r2SCAN gives SbAl$_{2}$B$_{2}$As$_{5}$ [R3m] a density of states N(E) averaged over approximately E$_{F}$ ± 0.2 eV of 0.378 states/eV per atom.

PBEsol+SOC predicts that Ni$_{5}$AuIn$_{2}$ [I4/mmm] (on the lattice of CoNi5In2) has a net magnetic moment μ of 0.06 μB/atom.

OFR2 gives cubic SrTiO$_{3}$ [Pm$\bar{3}$m] (+3% shear strain between [001] and [110]) a calculated lowest direct band-gap energy E$_{dir}$ of 2.195 eV. In experiments on unstrained SrTiO3 (cubic perovskite, Pm-3m), the smallest direct gap is 3.77 eV (single crystal, 300 K, spectroscopic ellipsometry).

PBEsol gives RbPbCl$_{3}$ [R$\bar{3}$] (-0.8% biaxial strain in the (11-20) plane) a volume per atom of 35.2 Å³/atom.

PBEsol predicts that Ni$_{2}$Co$_{2}$PtAl$_{5}$ [C2/m] has a volume per atom of 12.1 Å³/atom.

HSE06 gives Zr$_{2}$V$_{2}$C$_{3}$N [R$\bar{3}$m] a density of states N(E) averaged over approximately E$_{F}$ ± 0.2 eV of 0.196 states/eV per atom, an isotropic shear modulus μ (Hill approximation) of 192.4 GPa, a VRH Young's modulus of 470.4 GPa, a C11 of 526.2 GPa, a C12 of 154.7 GPa and a C13 of 164.6 GPa.

PBEsol gives SnSi$_{5}$N$_{8}$ [F$\bar{4}$3m] a C44 of 257.9 GPa, a polycrystalline Poisson's ratio ν (Hill average) of 0.225, a theoretical Vickers hardness (H$_{v}$, empirical model) of 27.99 GPa, a polycrystalline longitudinal sound velocity of 10.38 km/s, a S-wave velocity of the polycrystalline material of 6.184 km/s and a Debye temperature from elastic wave velocities of 976.8 K.

LDA gives CaAg2S2 [P-3m1] a direction-averaged hole mass m$_{h}$ (harmonic mean) of 0.318 m_e and a median optical excitation energy of 4.552 eV.

PET-OMat-S (machine-learned potential) gives HgCd$_{2}$SSe$_{2}$ [Imm2] a bulk modulus K of 46 GPa.

r2SCAN predicts that Na$_{2}$MgSnS$_{4}$ [I$\bar{4}$2m] has a lowest optical phonon frequency at Γ (imaginary shown as negative) of 51.84 cm-1.

PET-OMat-S (machine-learned potential) predicts that LuMn$_{2}$Sn$_{2}$ [I4/mmm] (remark: not the ground state) has a bulk modulus K of 62 GPa.

r2SCAN gives Sr$_{2}$Pd$_{4}$Si$_{3}$ [I$\bar{4}$m2] (remark: doubtful) a density of states N(E) averaged over approximately E$_{F}$ ± 0.2 eV of 0.642 states/eV per atom.

PET-OMat-S (machine-learned potential) predicts that SrCaCo4N4 [I422] has a volume per atom of 14.9 Å³/atom.

HSEsol predicts that CaSb$_{4}$ [P2$_{1}$/c] (remark: doubtful) has a direction-averaged hole mass m$_{h}$ (harmonic mean) of 0.474 m_e.

PBEsol predicts that Mg$_{2}$Ga [P$\bar{6}$2m] has a formation energy from the elements of -0.15 eV atom⁻¹. Measurements on Mg2Ga (P-62c) find a formation enthalpy of -35.1 kJ/mol (referred to solid Mg and solid Ga).

rev-vdW-DF2 predicts that PN$_{2}$Cl$_{5}$ [P1] has a calculated E$_{g}$ of 2.52 eV.

PBEsol predicts that SnMoS$_{4}$ [Pmma] (remark: doubtful: the cell's symmetry or starting geometry may have kept it from a lower structure) has a lattice parameter a of 10.54 angstrom, a lattice parameter b of 3.366 angstrom, a c-axis length of 6.527 angstrom, a crystal density of 4.916 g/cm³ and an average nearest-neighbor distance of 2.424 angstrom.

r2SCAN gives Lu$_{4}$CO$_{3}$ [Cmmm] (-1.5% biaxial strain in the (001) plane) a density of states N(E) averaged over approximately E$_{F}$ ± 0.2 eV of 0.243 states/eV per atom and a mean in-plane stress σ$_{∥}$ (positive = tensile) of -5.530 GPa.

r²SCAN+D3(BJ)-ATM gives Sc$_{4}$P$_{3}$S [Cmmm] (+0.8% biaxial strain in the (100) plane) a density of states N(E) averaged over approximately E$_{F}$ ± 0.2 eV of 0.212 states/eV per atom, an E$_{strained}$ − E$_{unstrained}$ of 1.642 meV per atom and a mean in-plane stress σ$_{∥}$ (positive = tensile) of 1.773 GPa.

LDA gives BiO2 [C2/c] (+2% biaxial strain in the (001) plane) (remark: doubtful) a direction-averaged hole mass m$_{h}$ (harmonic mean) of 1.981 m_e.

GW (G₀W₀@HSE06) predicts that LaAlP$_{2}$O$_{6}$ [R$\bar{3}$m] (at 5 GPa) has a calculated E$_{g}$ of 5.17 eV.

MS2 predicts that VNi2Si [P21/m] has a volume per atom of 11.3 Å³/atom.

MS-B86bl gives Li$_{2}$ScAlO$_{4}$ [R$\bar{3}$m] a direction-averaged hole mass m$_{h}$ (harmonic mean) of 1.106 m_e.

GFN1-xTB (tight binding) predicts that NbS$_{2}$ [R$\bar{3}$m] (+2.4% biaxial strain in the (0001) plane, other dimensions held) has a calculated E$_{g}$ of 0.00 eV. In the lab, unstrained NbS2 (P63/mmc) shows a band gap of 0 eV (a metal, no gap).

r²SCAN+rVV10 gives IrSnTe [P21/c] a calculated E$_{g}$ of 0.64 eV.

LDA gives rock-salt CoO [Fm-3m] (+1.6% biaxial strain in the (110) plane) (remark: not the ground state) a net magnetic moment μ of 1.25 μB/atom.

PBEsol predicts that MgIr$_{2}$CoC [P4/mmm] has a bulk modulus K of 239 GPa.

N12-SX gives a nanosheet of PbFI (+2% uniaxial strain in its plane, at right angles to a shortest lattice vector, other dimensions held) an ionisation energy of 7.02 eV.

r2SCAN gives SrCaMo2O8 [I-4] a lattice parameter a of 5.332 angstrom, a c-axis length of 11.69 angstrom, a crystal density of 4.473 g/cm³ and an average nearest-neighbor distance of 1.902 angstrom.

r2SCAN gives WPd$_{3}$Cu$_{2}$ [P4/mmm] (+2% biaxial strain in the (001) plane) a strain perpendicular to the (001) plane of -3.172 %.

HSE06 predicts that Sr2SnS3 [Immm] has a lattice parameter a of 4.229 angstrom, a lattice parameter b of 5.963 angstrom, a c-axis length of 12.71 angstrom, a crystal density of 4.043 g/cm³ and an average nearest-neighbor distance of 2.977 angstrom.

rev-vdW-DF2 gives ZnAl$_{4}$P$_{4}$S [R3m] (remark: doubtful: it includes the strain energy of another functional's geometry) a formation energy from the elements of -0.71 eV atom⁻¹.